Computed values

lanthanum scandate in P3m1, trigonal was studied in revPBE (remark: doubtful: it includes the strain energy of another functional's geometry), where its E$_{form}$ equals -3.13 eV per atom. Within r2SCAN, CoNiAl in F-43m, cubic is found to have an E$_{form}$ of 0.06 eV per atom. Within PBE, lithium selenide in Fm-3m, cubic (remark: doubtful: it includes the strain energy of another functional's geometry) is found to have an E$_{form}$ of -1.26 eV per atom. Measurements on it find a formation enthalpy of -420 kJ/mol (298 K, thermochemical tables). Within MACE-MPA-0 (machine-learned potential), ordered Sn$_{0.5}$Si$_{0.5}$O$_{2}$ in P2$_{1}$, monoclinic is found to have an E$_{form}$ of -2.23 eV per atom. Within PBE+D3(BJ), rhombohedral antimony(III) selenide is found to have an E$_{form}$ of -0.27 eV per atom. Experiment gives Sb2Se3 (Pnma) a formation enthalpy of -128 kJ/mol (at 298.15 K, by direct synthesis calorimetry). ordered BaZr$_{0.5}$Ti$_{0.5}$S$_{3}$ in P-3m1, trigonal was studied in rev-vdW-DF2, where its E$_{form}$ equals -1.96 eV per atom. ThP$_{2}$ in P4/nmm, tetragonal was studied in MACE-MPA-0 (machine-learned potential), where its E$_{form}$ equals -1.06 eV per atom. Within PET-OMat-S (machine-learned potential), Al3SbAs2 in I-4m2 is found to have an E$_{form}$ of -0.34 eV per atom. K6V6NiO14 in R-3 was studied in PBE+U, where its E$_{form}$ equals -2.16 eV per atom. TaMoN$_{2}$ in R-3m, rhombohedral was studied in r2SCAN, where its E$_{form}$ equals -0.55 eV per atom. Within r2SCAN, ScAlAs$_{2}$ in P4/mmm, tetragonal (remark: doubtful: it includes the strain energy of another functional's geometry) is found to have an E$_{form}$ of -0.86 eV per atom. CuGaBr4 in C2/m was studied in MACE-MPA-0+D3(BJ) (machine-learned potential), where its E$_{form}$ equals -0.81 eV per atom. alpha-cesium tin triiodide in Pm-3m, cubic was studied in PBE+D3, where its E$_{form}$ equals -1.25 eV per atom. SrMgMn$_{2}$O$_{5}$ in Pmmm, orthorhombic was studied in PBEsol (remark: not the ground state), where its E$_{form}$ equals -2.03 eV per atom. LuAg2In in Fm-3m was studied in r2SCAN (remark: doubtful: it includes the strain energy of another functional's geometry), where its E$_{form}$ equals -0.36 eV per atom. PbCdSe$_{2}$ in P3m1, trigonal was studied in PET-OMat-S (machine-learned potential), where its E$_{form}$ equals -0.49 eV per atom. NaCl-type boron arsenide was studied in revTPSS, where its E$_{form}$ equals 0.80 eV per atom. MoSnPt$_{2}$S$_{8}$ in C2/m, monoclinic was studied in PET-OMat-S (machine-learned potential), where its E$_{form}$ equals -0.36 eV per atom. Within r2SCAN+D3(BJ), ordered Ge$_{0.2}$Si$_{0.8}$C in R3m, rhombohedral is found to have an E$_{form}$ of -0.23 eV per atom. Within RPBE, LaYSc2O6 in P-3m1 (remark: doubtful: it includes the strain energy of another functional's geometry) is found to have an E$_{form}$ of -3.41 eV per atom. ordered AgTa$_{0.5}$Nb$_{0.5}$O$_{3}$ in R-3, rhombohedral was studied in LDA (remark: doubtful: it includes the strain energy of another functional's geometry), where its E$_{form}$ equals -2.16 eV per atom. Ca4HfO6 in R-3c was studied in PBE, where its E$_{form}$ equals -3.03 eV per atom. Within PBEsol, Ca2TiSnO6 in P4/mmm (remark: doubtful: it includes the strain energy of another functional's geometry) is found to have an E$_{form}$ of -2.67 eV per atom. Sc2BiAlO6 in P-6m2 was studied in MACE-MPA-0+D3(BJ) (machine-learned potential), where its E$_{form}$ equals -2.77 eV per atom.